PET-MAD-S 1.6+D3(BJ) (machine-learned potential) gives alpha-bismuth telluride (under uniaxial strain of +2.4% in the [0001] direction) a volume of 35.4 Å³/atom. Experiment gives unstrained Bi2Te3 (R-3m) a volume of 33.95 Å³/atom (diffraction).
LDA gives barium zirconium sulfide (Ba<sub>2</sub>Zr<sub>2</sub>S<sub>5</sub>) (space group P4/mmm) a volume of 24.4 Å³/atom.
PBEsol gives beta-tin silicon (space group I4<sub>1</sub>/amd) a volume of 15.0 Å³/atom. Experimentally, Si (Fd-3m) has a volume of 20.02 Å³/atom (300 K, diffraction).
vdW-DF2 gives Zr<sub>4</sub>Ni<sub>5</sub>Ag<sub>3</sub>Sn<sub>4</sub> intermetallic (space group P-43m) a volume of 18.8 Å³/atom.